## CoCu2 (Fm-3m)
GGA-PBEsol results
average volume per atom: 13.2 Å^3/atom

## tetragonal Li2Sn5 (#127)
GGA-PBEsol results
average volume per atom: 23.0 Å^3/atom
experimental value: volume = 23.56 Å³/atom (diffraction)

## corundum-type In2O3
PET-OMat-S (machine-learned potential) results
average volume per atom: 13.3 Å^3/atom
experimental value: volume = 12.61 Å³/atom (diffraction)

## Ti5Nb (Cm)
GGA-PBE results
average volume per atom: 17.5 Å^3/atom

## scheelite-type HfGeO4
SevenNet-0 (machine-learned potential) results
average volume per atom: 10.5 Å^3/atom
experimental value: volume = 10.34 Å³/atom (diffraction)

## tavorite-type FeSO4F (#15)
SevenNet-0 (machine-learned potential) results
remark: not the ground state
average volume per atom: 12.5 Å^3/atom

## tetragonal LaIrGe3 (#107)
GGA-PBE results
average volume per atom: 20.4 Å^3/atom

## trigonal Te (P3121)
PET-OMat-S (machine-learned potential) results
average volume per atom: 35.2 Å^3/atom
experimental value: volume = 34.00 Å³/atom (diffraction)

## monoclinic LiGaCl4 (#12)
PET-OMAD-S+D3(BJ) (machine-learned potential) results
average volume per atom: 19.8 Å^3/atom

## orthorhombic ordered Si0.5Ge0.5O2 (#20)
MACE-MPA-0 (machine-learned potential) results
average volume per atom: 15.7 Å^3/atom

## rhombohedral NbSSe (#160)
PBE+D3(BJ) results
average volume per atom: 19.7 Å^3/atom

## monoclinic La3YSc4O12 (#6)
GGA-PBEsol results
average volume per atom: 12.9 Å^3/atom